First-principles data

Task: estimate the r2SCAN meta-GGA result for the cubic K₂SiF₆ (110) surface (5.8 Å film).
Answer: calculated smallest direct gap 7.805 eV
Measurements on bulk K2SiF6 (Fm-3m) find an optical gap of 9.6 eV (powder, 7.3 K, exciton peak in synchrotron VUV luminescence excitation spectrum).

Q: What does PBE+rVV10L give for a 2D slab of orthorhombic Sb₂Se₃ (Pnma, orthorhombic) (1 layer)?
A: The calculated smallest direct gap is 0.834 eV.
Experiment gives bulk Sb2Se3 (orthorhombic, Pnma) a smallest direct gap of 1.17 eV (298 K).

Q: What does HSE06@PBE give for monoclinic ordered Ge₀.₈Si₀.₂ (C2/m, monoclinic) (remark: doubtful: the step to a band edge, which was taken from another method's bands, may not hold here)?
A: The calculated smallest direct gap is 0.848 eV.
In experiments on Ge0.8Si0.2 (hexagonal (lonsdaleite, 2H) random alloy, P63/mmc), the band gap is 0.57 eV (nanostructure, 4 K, photoluminescence).

Q: What does DFT (PBEsol) give for the (100) surface of SnSiO4 (Pmn21) (5.9 Å film)?
A: The calculated smallest direct gap is 1.409 eV.

Q: What does HSE06 hybrid DFT give for the (110) surface of ScAlN2 (P4/mmm) (8.7 Å film)?
A: The calculated smallest direct gap is 2.457 eV.

Q: What does HSE06@PBE give for the (100) surface of Ba2CaB2O6 (C2/m) (12.6 Å film)?
A: The calculated smallest direct gap is 4.489 eV.

Task: estimate the HSE06@PBE result for the rhombohedral ordered AlP₀.₅As₀.₅ (11-20) surface (R3m, rhombohedral) (17.8 Å film).
Answer: calculated smallest direct gap 2.143 eV

Task: estimate the DFT-LDA result for a sheet of InGaSeTe (R3m) (2 layers).
Answer: calculated smallest direct gap 0.979 eV

Q: What does HSE06@PBE give for the tetragonal In₂AlSb₃ (100) surface (I-4m2, tetragonal) (9.1 Å film)?
A: The calculated smallest direct gap is 1.371 eV.

Task: estimate the HSE06@PBE result for the zinc-blende Si₀.₅Sn₀.₅ (110) surface (6.4 Å film, hydrogen-capped).
Answer: calculated smallest direct gap 2.039 eV

Task: estimate the HSE06 hybrid DFT result for the (100) surface of Si3GeSn2 (Imm2) (6.2 Å film, hydrogen-capped).
Answer: calculated smallest direct gap 1.590 eV

Q: What does DFT-LDA give for the (11-20) surface of CuPt-ordered GaAlAs2 (R3m) (6.1 Å film)?
A: The calculated smallest direct gap is 0.487 eV.

Q: What does RPBE give for the (110) surface of zinc-blende GaP (F-43m) (11.5 Å film)?
A: The calculated smallest direct gap is 1.914 eV.
Experimentally, bulk GaP (F-43m) has a smallest direct gap of 2.77 eV (298 K, spectroscopic ellipsometry).

Q: What does DFT-LDA give for orthorhombic Li₂AgAlN₂ (Pmn2₁, orthorhombic)?
A: The calculated smallest direct gap is 0.395 eV.

Task: estimate the GLLB-SC result for alpha-GeSe (Pnma, orthorhombic).
Answer: calculated smallest direct gap 1.503 eV
In the lab, it shows a smallest direct gap of 1.15 eV (single crystal, room-temperature absorption).

Q: What does HSE06@PBE give for orthorhombic ordered Sn₀.₅Ge₀.₅O₂ (P2₁2₁2, orthorhombic)?
A: The calculated smallest direct gap is 2.650 eV.

Task: estimate the PBE+D3(BJ) result for a sheet of CdI2 (R-3m) (2 layers).
Answer: calculated smallest direct gap 2.498 eV
Experimentally, CdI2 (P63mc) has a smallest direct gap of 3.8 eV (at an unstated temperature, by optical reflectivity, on a single crystal).

Q: What does GLLB-SC give for orthorhombic PAsO₄ (Pnma, orthorhombic)?
A: The calculated smallest direct gap is 7.740 eV.

Task: estimate the r2SCAN+rVV10 result for a 2D slab of rhombohedral BiSbSe₂Te (R3m, rhombohedral) (1 layer).
Answer: calculated smallest direct gap 1.373 eV
In the lab, bulk BiSbSe2Te (alloy, R-3m) shows a band gap of 0.16 eV (300 K, onset of infrared transmittance).

Q: What does HSE06@PBE give for a 2D slab of rhombohedral GaS (R-3m, rhombohedral) (2 layers)?
A: The calculated smallest direct gap is 2.949 eV.
When GaS (3-layer polytype, R-3m) is measured, the band gap is 2.55 eV (film, room-temperature photoluminescence).

Q: What does HSE06@PBE give for a 2D slab of tetragonal PbO (1 layer)?
A: The calculated smallest direct gap is 3.634 eV.
When bulk PbO (P4/nmm) is measured, the smallest direct gap is 2.84 eV (300 K, optical absorption).

Q: What does HSE06@PBE give for the orthorhombic SnSSe (110) surface (Imma, orthorhombic) (8.0 Å film)?
A: The calculated smallest direct gap is 1.504 eV.

Task: estimate the PBE0@PBE result for the (110) surface of BN (F-43m) (5.1 Å film).
Answer: calculated smallest direct gap 5.644 eV
As measured, BN (hexagonal (layered), P63/mmc) has a smallest direct gap of 6.42 eV (film, 300 K, photocurrent excitation spectroscopy).

Task: estimate the HSE06@PBE result for the monoclinic Ag₂CO₃ (001) surface (14.8 Å film).
Answer: calculated smallest direct gap 2.232 eV